DFT results

We ran DFT-r2SCAN on EuNi$_2$P$_2$ (I4/mmm) and found that its bulk modulus is 115 GPa. Experimentally, it has a bulk modulus of 147.9 GPa (high-pressure powder XRD).
We ran r2SCAN+rVV10 on MgInSb (Pnma) and found that its band centre from the valence band top (filled shells, Sb 5p) is -2.63 eV.
When Mg2NiIn (P63/mmc) is calculated with DFT-r2SCAN, the permittivity at 633 nm (ε1) is -3.0 and the permittivity at 633 nm (ε2) is 19.
We ran DFT-r2SCAN on LaZr$_2$Si$_4$ (Immm) and found that its mean Bader charge (La) is 1.30 e, its mean Bader charge (Zr) is 1.40 e and its mean Bader charge (Si) is -1.02 e.
When Ag2SbAsSe4 (Imma) is calculated with DFT-r2SCAN, the bulk modulus is 67 GPa.
When K$_2$Na$_2$IO$_6$ (C2/m) is calculated with DFT-HSE06, the sizes of the largest moments within atomic spheres (O) is 0.24 μB.
When NaHg$_2$F$_6$ (C2/m) is calculated with r2SCAN+rVV10, the net moment is 0.00 μB/atom.
When C$_6$H$_8$CaN$_2$O$_8$S$_2$ (P-1) is calculated with r2SCAN+rVV10, the energy of formation is -0.91 eV/atom.
We ran DFT-r2SCAN on La$_3$BeSbS$_7$ (P6$_3$) and found that its electrons per atom (filled shells, S 3p) is 4.7 and its band centre from the valence band top (filled shells, S 3p) is -2.51 eV.
When CsLiIrF$_6$ (P312) is calculated with DFT-r2SCAN, the energy above hull is 38 meV/atom, the cohesive energy is 4.01 eV/atom, the density is 4.61 g/cm³ and the formation energy with spin-orbit coupling is -2.411 eV/atom.
We ran DFT-r2SCAN on Ba2YbOsO6 (Fm-3m) and found that its energy above hull is 0.0 meV/atom, its cohesive energy is 5.81 eV/atom, its density is 8.46 g/cm³ and its formation energy with spin-orbit coupling is -2.696 eV/atom.
When Ag$_3$Cr$_3$TiS$_8$ (Cm) is calculated with DFT-r2SCAN, the largest spin moment within a sphere is 2.73 μB.